Computed values

Within r2SCAN, Hg2GeSe4 (space group I-4, no. 82) is found to have a volume per atom of 27.2 Å³/atom. In the lab, it shows a volume of 25.93 Å³/atom (diffraction). Within PBE, SnSi5C6 (space group P3m1, no. 156) is found to have an a-axis lattice constant of 3.177 Å, a c lattice constant of 15.68 Å, a ρ of 4.014 g/cm3, a mean nearest-neighbour (NN) spacing of 1.908 Å, a shortest Sn–neighbor distance in the first coordination shell of 2.060 Å and a longest Sn–X distance (X = first-shell neighbor) of 2.214 Å. Within revTPSS, Ba3ZnP2S (space group P4/mmm) is found to have a computed smallest direct gap of 0.791 eV. Within PET-OMAD-S (machine-learned potential), V3Hf2Ta3C8 (space group Pm, no. 6) is found to have an E_form of -0.66 eV per atom. Within r2SCAN+D3(BJ)-ATM, BaCaHf2O6 (space group I-42m) (at 4.5 GPa) is found to have a computed bandgap energy of 4.79 eV. Rb2Na2PBr (space group P4mm, no. 99) was studied in PBE, where its elastic tensor component C33 equals 19.38 GPa, its elastic tensor component C44 equals 5.79 GPa, its νH equals 0.284, its polycrystalline P-wave velocity equals 3.001 km/s, its speed of sound (shear waves, polycrystal) equals 1.648 km/s and its Debye temperature derived from elastic moduli equals 168.9 K. CdHgZn6S8 (space group P3m1, no. 156) was studied in PBE+D3(BJ), where its electron effective mass equals 0.17 m_e. TiSi7C8 (space group P3m1) was studied in PBE, where its volume per atom equals 10.9 Å³/atom. BiPd (space group Pm-3m, no. 221) was studied in PBE, where its volume per atom equals 21.7 Å³/atom. Experiment gives BiPd (P63/mmc) a volume of 22.04 Å³/atom (diffraction). 24R-SiC (space group R3m, no. 160) (+2% biaxial strain in the (0001) plane) was studied in PBEsol, where its computed bandgap energy equals 1.48 eV. Experiment gives unstrained SiC (24R, R3m) a band gap of 2.73 eV. CuAlAsCl (space group R3m, no. 160) (-2.4% biaxial strain in the (0001) plane) was studied in HSE03, where its computed smallest direct gap equals 1.870 eV. Within AM05, KNbO3 (space group Pm-3m, no. 221) (+2.25% biaxial strain in the (001) plane, other dimensions held) is found to have an E(ε) − E(0) of 16.80 meV/atom and a mean in-plane stress σ∥ (positive = tensile) of 9.494 GPa.